Computed values

orthorhombic BaCu2Se2; DFT-LDA; calculated direct gap Eg,dir 0.607 eV; vs experiment: band gap 1.8 eV (powder, 295 K, diffuse reflectance)
C7H5As (space group Pc); HSE06+D3; calculated direct gap Eg,dir 3.736 eV
In4Al3P3As4 (space group R3m, no. 160), under 4.5 GPa; HSE06 hybrid DFT; calculated direct gap Eg,dir 1.836 eV
GeHfO3 (space group Pm-3m), at 9 GPa; HSE06 hybrid DFT; calculated direct gap Eg,dir 2.867 eV
wurtz-stannite Cu2CdSiS4, under 7.5 GPa; HLE17; calculated direct gap Eg,dir 2.313 eV; vs experiment: Cu2CdSiS4 (Pmn21) at ambient pressure: band gap 2.52 eV (powder, UV/Vis/NIR diffuse reflectance)
SnGe2Si2 (space group Imm2, no. 44), uniaxial [100] strain of +3%; LAK; calculated direct gap Eg,dir 0.235 eV
In5AlP5Sb (space group Pmm2, no. 25); HSE06 hybrid DFT; calculated direct gap Eg,dir 0.971 eV
NaAl2TaO6 (space group R-3, no. 148); GGA-PBEsol; calculated direct gap Eg,dir 4.524 eV
C7F5N (space group Pc, no. 7); HSE06+D3; calculated direct gap Eg,dir 4.899 eV
KNaCu2TeSe (space group P-3m1, no. 164), strained +5.4% in shear between [11-20] and [1-100]; HSE06 hybrid DFT; calculated direct gap Eg,dir 0.628 eV
tungsten oxytetrachloride (space group I4, no. 79); r2SCAN meta-GGA; calculated direct gap Eg,dir 2.258 eV
C3H3BrN2O3 (space group P21/m), -0.5% biaxial strain in the (001) plane; HSE06+D3; calculated direct gap Eg,dir 4.287 eV; elastic strain energy 0.129 meV/atom; average in-plane stress (tensile positive) -0.088 GPa
AuAl3In2Se8 (space group P-4); HSE06 hybrid DFT; calculated direct gap Eg,dir 1.684 eV; median of the optical transition energies 6.213 eV
ZnCd3STe3 (space group P3m1, no. 156); PBE0; calculated direct gap Eg,dir 1.519 eV
GeSi3 (space group P3m1), on the lattice of SnSi3; HSE06 hybrid DFT; calculated direct gap Eg,dir 1.075 eV
NaBaTiBiO6 (space group F-43m, no. 216), +1% biaxial strain in (001), no Poisson relaxation; evGW0@r2SCAN; calculated direct gap Eg,dir 2.572 eV
ScPb2TaO6 (space group P21/c); B1WC; calculated direct gap Eg,dir 3.596 eV
SrPdO3 (space group P63/mmc, no. 194); M11; calculated direct gap Eg,dir 8.629 eV
Ge3AsO4F3 (space group P1); r2SCAN meta-GGA; calculated direct gap Eg,dir 4.154 eV
digallium pentatelluride (space group Cmc21, no. 36), uniaxial [100] strain of +1.6%; rev-vdW-DF2; calculated direct gap Eg,dir 0.699 eV; vs experiment: Ga2Te5 (I4/m): smallest direct gap 1.36 eV (film, optical absorption corrected for scattering)
post-aragonite strontium carbonate (space group Pmmn, no. 59); RS-DDH; calculated direct gap Eg,dir 8.156 eV
Cd3STe2 (space group Imm2, no. 44), -2% (001) biaxial strain; DD-RSH-CAM; calculated direct gap Eg,dir 1.415 eV
LaLuAl2O6 (space group P-3m1), at 15 GPa; HSE06 hybrid DFT; calculated direct gap Eg,dir 5.873 eV
C8H5IN2O6 (space group P-1); HSE06+D3(BJ); calculated direct gap Eg,dir 3.216 eV
Hg2Zn3S4Se (space group I-4m2, no. 119); r2SCAN meta-GGA; calculated direct gap Eg,dir 1.029 eV
Mg2Pb2P3As (space group C2, no. 5); MN15-L; calculated direct gap Eg,dir 0.942 eV
rock-salt SnTe (space group Fm-3m), -2.4% uniaxial strain along [001], other dimensions held; HSE12; calculated direct gap Eg,dir 0.200 eV; elastic strain energy 10.39 meV/atom; axial stress under uniaxial loading (tensile positive) -7.386 GPa; vs experiment: unstrained SnTe (rock salt, Fm-3m): band gap 0.18 eV
C28H30O2S2 (space group P-1), at 4 GPa; HSE06+D3; calculated direct gap Eg,dir 1.325 eV; reciprocal of the direction-averaged inverse hole effective mass 1.519 m_e
Li2Au2SeS (space group C2/m), +1% biaxial strain in the (010) plane; r2SCAN meta-GGA; calculated direct gap Eg,dir 1.794 eV
MgV2O4 (space group Cmcm, no. 63), spin polarization neglected; HSE12s (remark: doubtful); calculated direct gap Eg,dir 1.244 eV
carbon disulfide (space group Pnma, no. 62); HSE06+D3(BJ); calculated direct gap Eg,dir 3.974 eV; reciprocal of the direction-averaged inverse hole effective mass 1.516 m_e
C6H14N4O4Te2 (space group P-1), at 1 GPa; DD-RSH-CAM; calculated direct gap Eg,dir 3.892 eV